Computed values

1. Sn4SSeTe2 [P2/m], -1.5% biaxial strain in the (001) plane: rev-vdW-DF2 average volume per atom 29.8 Å3/atom
2. HfGeO4 (hafnium germanate) [I4_1/a, tetragonal], ε_[110] = +1.5%, uniaxial: SevenNet-0 (machine-learned potential) average volume per atom 10.6 Å3/atom [lab value: unstrained HfGeO4 (I41/a): volume 10.34 Å³/atom (diffraction)]
3. β-Ge3N4 [P63/m], +3% biaxial strain in the (0001) plane: HSE06@PBE theoretical lowest direct band-gap energy E_dir 2.789 eV
4. PtTe [R-3m, rhombohedral], ε_[1-100] = +1%, uniaxial: PBE+D3(BJ) c 19.56 Å, ρ 11.98 g/cm^3, mean nearest-neighbor separation 2.607 Å, shortest Te nearest-neighbour distance 2.607 Å, maximum first-shell Te–neighbour separation r_max 2.608 Å, average transverse strain -0.402 % [lab value: unstrained PtTe (ZrCl type, R-3m): a = 3.963, c = 19.983 Å (monoclinic structure described in idealised rhombohedral symmetry, hexagonal axes)]
5. BiSbSeTe2 [R3m, rhombohedral]: r²SCAN+rVV10 theoretical electronic band gap 0.18 eV
6. In6Sb5N [P31m, trigonal]: MACE-MPA-0 (machine-learned potential) bulk modulus K 48 GPa
7. MnW [Cmmm, orthorhombic]: PBEsol magnetic moment 0.62 μ_B/atom
8. ordered Hf0.5Zr0.5O2 [Cmmm, orthorhombic]: PBE mean clamped-ion dielectric constant 4.791, n_avg (long-wavelength limit, mean over directions) 2.189
9. ordered Ga0.5Al0.5N [P3m1, trigonal], -1.5% (0001) biaxial strain: PET-OMat-S (machine-learned potential) strain energy Es 6.930 meV per atom, average of the two in-plane principal stresses (tension taken as positive) -6.807 GPa
10. ordered Si0.5Ge0.5 [Pmma, orthorhombic], +3% (010) biaxial strain: r2SCAN frequency of the lowest Γ-point optical mode (negative values denote imaginary frequencies) 113.1 cm⁻¹
11. ZrSi3O8 [Fmm2, orthorhombic], -1.5% (100) biaxial strain: r2SCAN maximum first-shell Si–neighbour separation r_max 1.619 Å, lattice strain perpendicular to the (100) planes 1.532 %
12. CeLaCo2Si2 [P4mm], +1% biaxial strain in the (001) plane: PBEsol average volume per atom 18.4 Å3/atom
13. Hg2SrCd [Fm-3m, cubic]: LDA mean density of states in a window of roughly ±0.2 eV centred on EF 0.436 states/eV per atom, mean Fermi speed 8.923 10⁵ m/s
14. Al2AsSb [Cm], Cm order with 44% unlike pairs: PET-OMAD-S (machine-learned potential) total energy minus that of the Cm configuration in which 61% of pairs are unlike 9.104 meV per atom
15. alpha-silicon nitride, -2% (0001) biaxial strain: PBEsol lattice parameter a 7.639 Å, c 5.722 Å, ρ 3.223 g/cm^3, mean nearest-neighbor separation 1.723 Å, shortest Si nearest-neighbour distance 1.715 Å, maximum first-shell Si–neighbour separation r_max 1.748 Å [lab value: unstrained Si3N4 (P31c): a = 7.752, c = 5.619 Å; unstrained Si3N4 (α, P31c): density 3.2 g/cm³ (300 K)]
16. SnCdMg2O4 [Pmm2, orthorhombic]: MACE-MPA-0 (machine-learned potential) (remark: doubtful: it includes the strain energy of another functional's geometry) enthalpy of formation -1.74 eV/atom